Calculated properties

Q: What does DFT-HSE06 give for monoclinic In3BiTe(010) (space group No. 11) (4.7 Å thick)?
A: The calculated electronic band gap is 0.00 eV.

Q: What does DFT-HSE06 give for orthorhombic FrLi2P (space group No. 59)?
A: The calculated electronic band gap is 1.15 eV.

Q: What does optPBE-vdW give for Ba2InO3F (space group P4/nmm)?
A: The calculated electronic band gap is 2.28 eV.
Experiment gives it a band gap of 4.28 eV (powder, diffuse reflectance).

Q: What does DFT-HSE06 give for tetragonal YCuBi2 (space group No. 129)?
A: The calculated electronic band gap is 0.00 eV.

Task: estimate the DFT-HSE06 result for monoclinic Cr2MnZnF8(100) (space group No. 12) (10.2 Å thick) (remark: not the ground state).
Answer: calculated electronic band gap 0.93 eV

Q: What does DFT-r2SCAN give for orthorhombic Rb2Co2NiS4(110) (space group No. 69) (4.9 Å thick)?
A: The calculated electronic band gap is 0.54 eV.

Task: estimate the DFT-HSE06 result for triclinic Fe4As3PSe4 (space group No. 1).
Answer: calculated electronic band gap 1.24 eV

Q: What does DFT-PBEsol give for monoclinic Co2Ni4CuPt3 (space group No. 5)?
A: The calculated electronic band gap is 0.00 eV.

Task: estimate the DFT-HSE06 result for rhombohedral Cd2HgO3(10-10) (space group No. 166) (5.9 Å thick).
Answer: calculated electronic band gap 1.05 eV

Q: What does r2SCAN+SOC give for hexagonal Sr3PdSn3Bi2 (space group No. 189)?
A: The calculated electronic band gap is 0.00 eV.

Task: estimate the r2SCAN+rVV10 result for tetragonal Sc2TiAs3 (space group No. 139).
Answer: calculated electronic band gap 0.00 eV

Q: What does DFT-HSE06 give for tetragonal Sr2TiO3F2 (space group No. 129)?
A: The calculated electronic band gap is 3.97 eV.
In experiments on it, the band gap is 3.36 eV (powder, 295 K, diffuse reflectance).

Task: estimate the DFT (LDA) result for a thin film exposing the (10-10) face of MgSc2B6 (film thickness ca. 14 Å, Miller–Bravais indices {11-20} in the hexagonal parent, Zr substitution at the outermost Sc positions).
Answer: calculated electronic band gap 0.00 eV

Q: What does HISS give for a thin film exposing the (010) face of TaPd6Cu5 (~12 Å slab cut parallel to {110} of the tetragonal parent structure, with Ni occupying the outermost Cu sites)?
A: The calculated electronic band gap is 0.00 eV.

Task: estimate the PBEsol+DMFT result for orthorhombic WTiO4(100) (space group No. 18) (9.3 Å thick).
Answer: calculated electronic band gap 0.00 eV

Task: estimate the DFT-r2SCAN result for orthorhombic InGaNSb (space group No. 31).
Answer: calculated electronic band gap 0.00 eV

Q: What does r2SCAN+rVV10 give for tetragonal Na2SrCoO4 (space group No. 82)?
A: The calculated electronic band gap is 0.60 eV.

Q: What does DFT-PBEsol give for monoclinic Pt3Si(010) (7.8 Å thick)?
A: The calculated electronic band gap is 0.00 eV.

Task: estimate the DFT-HSE06 result for the (110) surface of LiTlSe2 (space group I-42d) (10.5 Å film).
Answer: calculated electronic band gap 2.06 eV

Task: estimate the DFT-r2SCAN result for orthorhombic RaAg2SiSe4(001) (space group No. 23) (4.2 Å thick).
Answer: calculated electronic band gap 2.47 eV

Q: What does r2SCAN+D4 give for γ-TeO2(100) (space group No. 19) (8.6 Å thick)?
A: The calculated electronic band gap is 3.04 eV.
Experimentally, bulk TeO2 (amorphous) has an optical gap of 3.79 eV (UV optical absorption).

Task: estimate the HISS result for monoclinic CoPd2(001) (space group No. 12) (11.9 Å thick).
Answer: calculated electronic band gap 0.00 eV

Q: What does DFT-HSE06 give for a (110) film of Mn2CoZn (about 8 Å thick, with Mg for the outermost Zn)?
A: The calculated electronic band gap is 0.00 eV.

Task: estimate the SG4 result for the (100) surface of Hf3RhCo2 (space group Cmmm) (9.0 Å film).
Answer: calculated electronic band gap 0.00 eV